DFT results

MnPSe3 [#148]; vdW-DF3-opt2; local spin moment on Mn: 4.12 μ_B [experiment: ordered moment = 3.6 μB (for Mn, 1.5 K, neutron powder diffraction)]